Simulation summary

Within r2SCAN+SOC, a two-dimensional structure of ZrWMoS6 is found to have a VBM depth below vacuum of 6.30 eV.
Within HISS, a (101) film of Ta3WMn2 (about 12 Å thick ({310} on the underlying cubic axes)) is found to have a density of states within about 0.2 eV of the Fermi energy of 0.312 states/eV per atom, a degree of spin polarisation around E_F of 37.57 % and a maximum spin magnetic moment on a single atom of 4.212 μB.
Within DFT-PBEsol, the (100) facet of ordered Mg0.5Cd0.5S (P-4m2) (18.3 Å thick layer) is found to have an E_vac − E_CBM of 4.12 eV.
Within DFT (r2SCAN), the (001) facet of ScZrTe (P4/nmm) (7.9 Å thick layer) is found to have a density of states within about 0.2 eV of the Fermi energy of 1.467 states/eV per atom.
The (110) facet of BaAgAsTe3 (P2_1/m) (3.9 Å thick layer) was studied in DFT (r2SCAN), where its VBM depth below vacuum equals 4.91 eV.
Within hybrid DFT (HSE06), neutral antisite aluminum on the manganese sublattice in MnAu2Al (P6_3/mmc) (periodic cell with 32 atoms) is found to have a density of states within about 0.4 eV of the Fermi energy of 0.198 states/eV per atom, a degree of spin polarisation around E_F of 7.81 %, a cell spin magnetic moment of 32.26 μB and a maximum spin magnetic moment on a single atom of 4.583 μB.
Within hybrid DFT (HSE06), the (010) facet of AgZnGaS3 (Cm) (5.7 Å thick layer) is found to have an average nearest-neighbour interatomic distance of 2.288 Å, a slab thickness d between the centres of the outermost atoms of 4.476 Å and a minimum nearest-neighbour distance of 2.184 Å.
Mg2MnSe3 (Cm) was studied in DFT (r2SCAN) (remark: not the ground state), where its a equals 7.253 Å, its length of lattice vector b equals 12.55 Å and its unit-cell parameter c equals 4.195 Å.
Within DFT (LDA), a two-dimensional structure of VSe2 (vanadium(IV) selenide) (R3m) (layer count 2) is found to have an E_vac − E_F of 5.77 eV. In the lab, VSe2 (P-3m1) shows a work function of 5 eV (film, 1 layer, 300 K, synchrotron photoemission).
The (110) facet of HfMnIr2 (Fm-3m) (4.4 Å thick layer) was studied in DFT (r2SCAN), where its average nearest-neighbour interatomic distance equals 2.619 Å, its slab thickness d between the centres of the outermost atoms equals 2.381 Å and its minimum nearest-neighbour distance equals 2.591 Å.
The (10-10) surface of Cs4BeP2 (R-3m) (5.2 Å film) was studied in HLE16, where its E_vac − E_CBM equals 1.45 eV.
Within DFT-PBEsol, the (11-20) facet of LuLaO2 (R-3m) (8.4 Å thick layer) is found to have an E_vac − E_F of 3.03 eV.